First-principles data

According to RPBE, a (0 0 1)-oriented surface of Sr2InAl3 in Cm has a RPBE-calculated nitrogen adsorption energy ΔE_N* of -0.98 eV. According to r²SCAN, La2Mn2O3Se2 in I4/mmm has a calculated bandgap of 1.31 eV. Experiment gives it an optical gap of 1.38 eV (powder, absorption onset). At the r2SCAN+rVV10, against HSE06's band edges level, an antimony dopant on a tellurium site in MgZnTe2 in P-4m2 shows a depth of the defect's deepest level from the nearer band edge of 0.89 eV, a donor transition level below the conduction band minimum of 2.44 eV and a dopant acceptor ionisation energy from the valence-band edge of 0.89 eV. According to derived from HSE06, and from the study of doping limits (r2SCAN+rVV10, against HSE06's band edges), In2AlN3 in Cmc2_1 has a Fermi energy range ΔEF between the two doping limits of 3.66 eV. At the HSE06+D3 level, Ag2HgSiSe4 in I-42m shows a mean atomic volume of 24.7 A^3/atom. At the HSE06 level, Y2SiTe in R-3m shows a calculated bandgap of 0.00 eV. At the r²SCAN level, Dy2MgCo2 in Immm shows a heat of formation of -0.09 eV per atom. At the r2SCAN+rVV10 level, TlCa2Cl5 in Cmcm shows a G-modulus of 11 GPa and a Young's modulus E of 28 GPa. At the r²SCAN level, the (100) surface of Cs2SiP2 in Ibam shows a surface energy γ of 0.16 J/m2. According to r2SCAN+rVV10, a (0 0 1)-oriented surface of Ga3Sb(NO2)4(NO3)16 in I-4 (remark: perhaps lowered by a distortion) has a surface energy γ of 0.22 J/m2. According to derived from HSE06, and from the study of doping limits (r2SCAN+rVV10, against HSE06's band edges), Zn2Ge2SbAs3 in C2 has a Fermi energy range ΔEF between the two doping limits of 1.03 eV. According to r²SCAN, a (1 2 2)-oriented surface of Mg6Ni in P-1 (spin polarisation off) has a work function φ of 3.87 eV. At the r²SCAN level, Heusler Ru2VSi shows a mean atomic volume of 12.8 A^3/atom. At the HSE06 level, Ca3CdSe4 in P-43m shows a calculated minimum direct band gap of 3.18 eV. According to r²SCAN, PtSn2 in Pnnm has a K0 of 88 GPa. According to r2SCAN+rVV10, KZnScTe3 in Cmcm has a K0 of 26 GPa. At the r2SCAN+rVV10 level, the (321) surface of Ag3AuTe2 in I4132 shows a surface energy γ of 0.53 J/m2. According to r2SCAN+D4, AlSiS in R-3m has a heat of formation of -0.68 eV per atom. At the r²SCAN level, SrAl2Se4 in Cccm shows a mass per unit volume of 4.00 g/cm3, an E_compound − E_competing phases of -80 meV atom⁻¹ and an energy of cohesion of 4.20 eV per atom. According to the study of a defect in DD-RSH-CAM (with r2SCAN+rVV10's lattice and size correction), a sulfur dopant on a bromine site in HoSeBr in Pmmn (remark: 4f levels left out) has a DD-RSH-CAM donor ionization energy of 2.37 eV, a defect acceptor ionization energy EA − EV from DD-RSH-CAM of 1.49 eV and a deepest defect level from the nearest band edge (DD-RSH-CAM) of 1.49 eV. According to r²SCAN, Ba3Bi2O8 in R-3m has an ε∞ (r2SCAN) of 4.03. According to r²SCAN, a (2 1 -1)-oriented surface of Co4Rh in P2_1/m has a work function φ of 4.74 eV. According to r²SCAN, Ba4TbO(BO3)3 in Cm has a static k value of 11.7. At the r²SCAN level, SrNi10Bi6 in Pnma shows a mean atomic volume of 18.8 A^3/atom. According to a learned potential (on structures that it relaxed and DFT didn't), Mg2ZnTe3 in Cc (ion: Ag, by: interstitial, directions: 1) has an Em (Ag_i, lowest-barrier path, MLIP) of 0.24 eV. At the r²SCAN level, Pd48AsP15 in Cm shows a K0 of 154 GPa. According to r2SCAN+rVV10, hcp copper (spin polarisation off) has a heat of formation of 0.01 eV per atom. According to r²SCAN, Li2C2O2N8·4H2O in P-1 has an ε∞ (r2SCAN) of 2.63. According to r2SCAN+U, In3CrF6 in R-3 has a K0 of 25 GPa. At the r²SCAN level, a (0 1 0)-oriented surface of Ca3Ga2O6 in Pc shows a surface energy γ of 0.64 J/m2. According to G₀W₀@r2SCAN, Ba3Sc2WO9 in P-3m1 has a calculated Eg (G0W0) of 4.38 eV. At the r2SCAN+rVV10 level, Pb23CrSn8Te32 in Cm shows a magnetic moment per atom of 0.06 μB per atom.